Computed values

Compound; Space group; Method; Remark; Heat of formation [eV/atom]; measured
tetragonal potassium bifluoride; -; r2SCAN+rVV10; -; -2.5; formation enthalpy = -928 kJ/mol (tetragonal)
skutterudite iridium triantimonide; -; r2SCAN, corrected for spin-orbit coupling; -; -0.4; formation enthalpy = -182 kJ/mol (powder, high-temperature direct synthesis calorimetry)
B2 TiCo; Pm-3m; PET-OMat (a learned potential that was trained on PBE), at its own relaxed structure and not DFT's; -; -0.4; formation enthalpy = -82.6 kJ/mol (298 K, direct synthesis calorimetry)
γ'-molybdenum monocarbide; -; vdW-DF2; -; 0.2; MoC (phase not stated): formation enthalpy = -28.5 kJ/mol, or -0.148 eV/atom (298.15 K)
monoclinic Ba(IO3)2·H2O; No. 15; optB86b-vdW; -; -1.2; formation enthalpy = -1296 kJ/mol for Ba(IO3)2(H2O) (monoclinic)
chalcopyrite CdGeAs2; I-42d; DFT (r2SCAN); -; -0.2; formation enthalpy = -64.8 kJ/mol
hexagonal MgEu9B20O41S2; No. 176; DFT-LDA; -; -3.0; -
cubic Rh2Ho; No. 227; r2SCAN+D3; -; -0.8; -
monoclinic zirconium triselenide; No. 11; BLYP; it relaxed far from the starting structure; -1.1; -
rutile-type chromium dioxide; -; revTPSS; -; -1.9; formation enthalpy = -143 kcal/mol
chalcopyrite zinc silicon phosphide; -; vdW-DF3-opt2; -; -0.3; formation enthalpy = -123.9 kJ/mol, or -0.321 eV/atom
C15 Ni2Sc; -; rev-vdW-DF2; -; -0.6; formation enthalpy = -129 kJ/mol (powder, direct synthesis calorimetry)
rhombohedral OsCa3LiO6; No. 167; SCAN; -; -2.5; -
Cs2MgGe3Se8; P212121; HSE06+D3; -; -0.8; -
tetragonal erbium orthovanadate; No. 141; PBE+U; -; -3.2; -
full-Heusler Pd2LiGe; -; r2SCAN+rVV10; -; -0.6; -
ErPt3; Pm-3m; revPBE; -; -1.0; formation enthalpy = -374.4 kJ/mol (powder, direct synthesis calorimetry)
cubic perovskite barium iridate; -; SCAN; -; -1.7; -
orthorhombic antimony selenide; No. 62; MS2; -; -0.3; formation enthalpy = -128 kJ/mol (at 298.15 K, by direct synthesis calorimetry)
RuB2-type osmium diboride; -; RPBE; -; -0.2; -
tetragonal cobalt antimonate; No. 136; PBE0; -; -1.5; -
orthorhombic Rb4GeP4Se12; No. 29; AM05; it relaxed far from the starting structure; -0.6; -
orthorhombic Sn3CdCs2Se8; No. 19; r2SCAN, corrected for spin-orbit coupling; -; -0.8; -
orthorhombic Sr4V2O21Se6; No. 43; r2SCAN0; -; -1.9; -
α-iron tetraphosphide; No. 14; r2SCANh; -; -0.3; -
cubic chromium monosilicide; No. 198; PET-OMat (a learned potential that was trained on PBE), at its own relaxed structure and not DFT's; -; -0.3; formation enthalpy = -60.41 kJ/mol (298.15 K)
hexagonal Au2Nb; No. 191; B3LYP; -; -0.1; -
galenobismutite (Bi2PbS4); -; r2SCAN0; it relaxed far from the starting structure; -0.5; -
FeB-type lanthanum monosilicide; -; optB86b-vdW; -; -0.8; formation enthalpy = -130 kJ/mol, or -0.65 eV/atom (298 K)
wurtz-stannite GaCd2AgS4; -; DFT (r2SCAN); -; -0.7; -
orthorhombic KYTe2O6; No. 62; DFT (PBEsol); -; -1.9; -
L12 Cu3Pd; No. 221; r2SCANh; -; -0.1; -